crystal; space group; case; theory; remark; result; measured
MgAgPO₄; Cmcm; -; HSE06@PBE; -; calculated bandgap 3.68 eV; -
cubic titanium carbide; -; -; DFT-r2SCAN; -; volume per atom 10.2 Å³ per atom; volume 10.13 Å³/atom (diffraction)
tungsten molybdenum telluride (WMoTe₄); P-6m2; at a pressure of 3 GPa; r²SCAN+rVV10; -; calculated bandgap 0.67 eV; -
zirconium cadmium aluminum carbide (Zr₄CdAlC₂); P-6m2; under biaxial strain of +1.5% in the (0001) plane; DFT-PBEsol; -; near-Fermi-level density of states (DOS, window half-width ≈ 0.2 eV) 0.609 states/eV per atom; -
TaSbO₅; P1; ordered P1 structure with 67% unlike-atom pairs; SevenNet-l3i5 (machine-learned potential); -; bulk modulus K 175 GPa; -
WReS₂Se₂; P-6m2; -; MACE-MPA-0 (machine-learned potential); doubtful: it includes the strain energy of another functional's geometry; formation energy per atom -0.44 eV/atom; -
aluminum nitride; F-43m; -; PBE+D3(BJ); -; volume per atom 10.5 Å³ per atom; AlN (P63mc): volume 10.43 Å³/atom (diffraction)
LaSbTe3; P21/m; -; MACE-MPA-0 (machine-learned potential); -; formation energy per atom -0.79 eV/atom; -
magnesium zinc oxide (MgZnO₂); R-3m; under biaxial strain of +1.5% in the (0001) plane; DFT-PBEsol; -; "strain energy 4.600 meV/atom; average of the two in-plane principal stresses (tension taken as positive) 4.930 GPa"; -
HfSSe; -; 2D form; PET-OMat-S (machine-learned potential); -; formation energy per atom -1.47 eV/atom; -
elpasolite Cs₂NaInF₆; -; -; DFT-PBEsol; -; formation energy per atom -2.77 eV/atom; -
Pt₃Ni₃Sn₂ intermetallic; P-4m2; -2.4% [110] uniaxial strain, lateral dimensions fixed; vdW-DF-cx; doubtful; near-Fermi-level density of states (DOS, window half-width ≈ 0.2 eV) 0.386 states/eV per atom; -